{"formula": "GaIn₅As₅P", "sg": "No. 6", "xc": "DFT (LDA)", "heat of formation [eV atom⁻¹]": -0.22}
{"formula": "Hg₃ZnNa₄As₄", "sg": "No. 121", "xc": "r2SCAN+SOC", "remark": "doubtful: it includes the strain energy of another functional's geometry", "heat of formation [eV atom⁻¹]": -0.34}
{"formula": "SnHfO₄", "sg": "No. 12", "xc": "DFT-r2SCAN", "heat of formation [eV atom⁻¹]": -2.77}
{"formula": "Ga₅In₂P₇", "sg": "No. 44", "xc": "AM05", "remark": "doubtful: it includes the strain energy of another functional's geometry", "heat of formation [eV atom⁻¹]": -0.34}
{"formula": "ZrMg", "sg": "No. 166", "xc": "DFT-r2SCAN", "heat of formation [eV atom⁻¹]": 0.07}
{"formula": "AlWN₂", "sg": "No. 156", "xc": "MACE-MPA-0 (machine-learned potential)", "heat of formation [eV atom⁻¹]": -0.69}
{"formula": "Al₈N₂As₄SbP", "sg": "No. 42", "xc": "DFT (LDA)", "remark": "doubtful: it includes the strain energy of another functional's geometry", "heat of formation [eV atom⁻¹]": -0.49}
{"formula": "WSSe", "sg": "No. 156", "case": "two-dimensional (2D) nanosheet, 1-layer", "xc": "PBE+D3(BJ)", "heat of formation [eV atom⁻¹]": -0.63}
{"formula": "MgLiBi", "sg": "F-43m", "xc": "DFT-PBE", "heat of formation [eV atom⁻¹]": -0.27}
{"formula": "Pb5Sn2S4Se3", "sg": "Imm2", "xc": "r2SCAN+rVV10", "heat of formation [eV atom⁻¹]": -0.63}
{"formula": "SnTiHf₄SiGeO₁₆", "sg": "No. 47", "xc": "DFT-r2SCAN", "remark": "doubtful: it includes the strain energy of another functional's geometry", "heat of formation [eV atom⁻¹]": -3.10}
{"formula": "SnSiO4", "sg": "Pmn21", "xc": "PBE+D3", "remark": "doubtful: it includes the strain energy of another functional's geometry", "heat of formation [eV atom⁻¹]": -2.04}
{"formula": "SnGeTeSe", "sg": "P1", "xc": "WC", "remark": "doubtful: it includes the strain energy of another functional's geometry", "heat of formation [eV atom⁻¹]": -0.22}
{"formula": "HfSiO4", "sg": "Cmmm", "xc": "DFT-PBE", "heat of formation [eV atom⁻¹]": -2.92, "measured": "HfSiO4 (I41/amd): formation enthalpy = -2050 kJ/mol (powder, 298 K, drop solution calorimetry)"}
{"formula": "Mg₃PAs", "sg": "No. 67", "xc": "PBE+D3(BJ)", "heat of formation [eV atom⁻¹]": -0.46}
{"formula": "SnHfS₂Se₂", "sg": "No. 6", "xc": "PBE+D3(BJ)", "heat of formation [eV atom⁻¹]": -0.92}
{"formula": "In₂AlGaO₆", "sg": "No. 146", "xc": "SevenNet-l3i5 (machine-learned potential)", "heat of formation [eV atom⁻¹]": -1.95}
{"formula": "Ag₄ScMg₃", "sg": "No. 229", "xc": "DFT-PBEsol", "remark": "doubtful: it includes the strain energy of another functional's geometry", "heat of formation [eV atom⁻¹]": -0.21}
{"formula": "WMoN2", "sg": "P3m1", "xc": "DFT (LDA)", "heat of formation [eV atom⁻¹]": -0.71}
{"formula": "CoFeMo₂Cr₂B₄", "sg": "No. 10", "xc": "DFT-PBEsol", "remark": "doubtful: it includes the strain energy of another functional's geometry", "heat of formation [eV atom⁻¹]": -0.44}
{"formula": "GeSb₂Se₄", "sg": "No. 160", "case": "two-dimensional (2D) nanosheet, 1-layer", "xc": "rev-vdW-DF2", "heat of formation [eV atom⁻¹]": -0.20}
{"formula": "Ga₂In₂Te₂SeS", "sg": "No. 8", "xc": "rev-vdW-DF2", "heat of formation [eV atom⁻¹]": -0.40}
{"formula": "Ag₃KSe₂", "sg": "No. 12", "xc": "MACE-MPA-0 (machine-learned potential)", "heat of formation [eV atom⁻¹]": -0.43}
{"formula": "HfSiSn₂O₈", "sg": "No. 71", "xc": "DFT-r2SCAN", "remark": "doubtful: it includes the strain energy of another functional's geometry", "heat of formation [eV atom⁻¹]": -2.56}
{"formula": "Ti₂AlCuO₆", "sg": "No. 146", "xc": "DFT (LDA)", "heat of formation [eV atom⁻¹]": -2.96}
{"formula": "Zn₂SSe", "sg": "No. 186", "xc": "SevenNet-0 (machine-learned potential)", "heat of formation [eV atom⁻¹]": -0.75}
{"formula": "TaV₂TiO₈", "sg": "No. 6", "xc": "DFT-PBEsol", "heat of formation [eV atom⁻¹]": -2.75}
{"formula": "Bi2Sb2Se5S", "case": "sheet", "xc": "MACE-MPA-0 (machine-learned potential)", "heat of formation [eV atom⁻¹]": -0.34}
{"formula": "Te₅Se₃", "sg": "No. 139", "xc": "rev-vdW-DF2", "heat of formation [eV atom⁻¹]": 0.03}
{"formula": "Al₃Co₆TaNiTi", "sg": "No. 25", "xc": "DFT (LDA)", "remark": "doubtful: it includes the strain energy of another functional's geometry", "heat of formation [eV atom⁻¹]": -0.37}
{"formula": "SnZrS₂Se₂", "sg": "No. 10", "case": "two-dimensional (2D) nanosheet, 1-layer", "xc": "PBE+D3(BJ)", "heat of formation [eV atom⁻¹]": -0.83}
{"formula": "TiZrNO", "sg": "No. 160", "xc": "rSCAN", "remark": "doubtful: it includes the strain energy of another functional's geometry", "heat of formation [eV atom⁻¹]": -2.33}